Calculated properties

DFT-PBEsol predicts that the (110) surface of orthorhombic TiSnS₄ (space group Imma) (slab thickness = 7.5 Å) has an ionisation energy of 6.10 eV.
DFT (r2SCAN) predicts that monoclinic Co₃NiAg₂Al₁₅ (space group Cm) has a net magnetization of 0.13 μB per atom.
DFT (r2SCAN) gives HgIn2S4 (space group I41/amd) a calculated maximum bandgap in the neighbourhood of the Fermi energy of 0.938 eV and a calculated gap between the highest occupied and lowest unoccupied levels of 0.938 eV. In the lab, HgIn2S4 (Fd-3m) shows a band gap of 1.64 eV (300 K, optical transmission).
DFT (r2SCAN) predicts that tetragonal Ti₃Nb₂ (space group I4/mmm) has a formation energy from the elements of 0.09 eV/atom.
DFT (LDA) predicts that Ga substituting for Au in Ba4SrAu (space group P21/m) (1 in 4) (remark: doubtful: it includes the strain energy of another functional's geometry) has a ΔE_sub of 0.45 eV.
DFT (LDA) predicts that tetragonal NpAsS (space group P4/nmm) has a formation energy from the elements of -1.03 eV/atom.
hybrid DFT (HSE06) predicts that a Si atom occupying an As lattice site (SiAs) (3-fold site) in monoclinic Ba₂PtAs₂ (space group C2/m) (on 1 of 12 sublattice sites) has a DOS near E_F (about ±0.4 eV) of 0.257 states/eV per atom.
HSEsol gives the (010) surface of monoclinic BaScCuSe₃ (space group P2₁/m) (slab thickness = 8.0 Å) an EA of 2.82 eV.
DFT-PBEsol predicts that Fe2Nb2O7 (space group C2/m) has a net magnetization of 0.73 μB per atom.
rev-vdW-DF2 gives the (100) surface of tetragonal TaNb₂Si₂ (space group P4/mbm) (slab thickness = 13.4 Å) a DOS near E_F (about ±0.2 eV) of 0.590 states/eV per atom.
DFT-PBEsol predicts that trigonal La₂Pd₆In (space group P3̄m1) (remark: without LO-TO splitting) has a top zone-centre optical mode of 236 cm-1.
BEEF-vdW gives a neutral Se-on-S antisite (SeS) (site 3 of 3) in trigonal TaMoS₃Se (space group P3̄m1) (36-site supercell) a DOS near E_F (about ±0.4 eV) of 0.333 states/eV per atom.
DFT (r2SCAN) gives a neutral Co vacancy in FeCoNiAl (space group F-43m) (32-atom cell) a mean outward displacement of first-shell atoms from the defect site of -0.059 angstrom and a max. displacement of host atoms of 0.094 angstrom.
rVV10 predicts that Mg2MnI3Br3 (space group P1) (remark: doubtful) has a directional harmonic mean hole mass ⟨1/m_h*⟩⁻¹ of 0.852 mₑ.
BEEF-vdW gives a Ga atom occupying a Ge lattice site (GaGe) in tetragonal HfCoGe (space group P4/nmm) (on 1 of 8 sublattice sites) a ΔE_sub of 0.56 eV.
hybrid DFT (HSE06) predicts that SrCaAl2O5 (space group Cm) has a mean nearest-neighbour (NN) distance of calcium for a coordination number of 7 of 2.471 angstrom and a mean nearest-neighbour (NN) distance of strontium for a coordination number of 7 of 2.508 angstrom.